Simulation summary

According to r²SCAN+rVV10, Y3NaSiS7 (P63) has a d_h of 7.8 pC/N, an algebraically smallest principal piezoelectric strain constant under a polar-axis field of -16.4 pC/N, a highest piezoelectric charge constant in shear of 44.7 pC/N and a max. thickness-shear k² of 18.9 %.

According to time-dependent r²SCAN, WTiB4 (P6/mmm) has a main peak position of the TDDFT energy-loss function of 25.1 eV.

According to r²SCAN+rVV10, Mg2SbI (R-3m) has a calculated density of 4.14 g/cc and a cohesive energy E_c of 2.70 eV/atom.

At the DFT (PBEsol) level, Li3Pt2H3 (I4/mmm) shows a calculated density of 8.98 g/cc and a DOS at the Fermi level of 0.21 per eV per atom.

At the hybrid DFT (HSE06) level, Sn2SrAs2 (P-3m1) shows a calculated bandgap energy of 0.05 eV.

At the hybrid DFT (HSE06) level, paraelectric NbLiO3 (remark: without LO-TO splitting) shows a maximum zone-center phonon frequency (no LO-TO splitting) of 907 cm⁻¹. As measured, NbLiO3 (R-3) has a highest zone-centre phonon of 738 cm⁻¹ (powder, Raman scattering).

At the r²SCAN+rVV10 level, ZrAl4C4 (P-3m1) shows a maximum directional plasma frequency ω_p,max of 0.90 eV and a difference between the maximum and minimum plasma frequencies of 0.48 eV.

According to r²SCAN+rVV10, Ba2NF (R-3m) has a calculated density of 5.68 g/cc, an E_hull (compound itself excluded from the hull) of -17 meV per atom and a cohesive energy E_c of 4.56 eV/atom.

At the hybrid DFT (HSE06) level, CaSr2Si3P6 (I-42d) shows a calculated bandgap energy of 1.94 eV.

According to r²SCAN, of the electrons alone, at long wavelengths, In2Ca3N4 (C2/c) has a refractive index n of 2.543 and a Δn of 0.123.

According to r²SCAN+rVV10, Hg2BOF3 (Pnma) has a net spin moment of 0.00 μB per atom.

According to DFT (r2SCAN), V3Sc2K3O12 (Ia-3d) has a low-frequency dielectric constant of 14.0.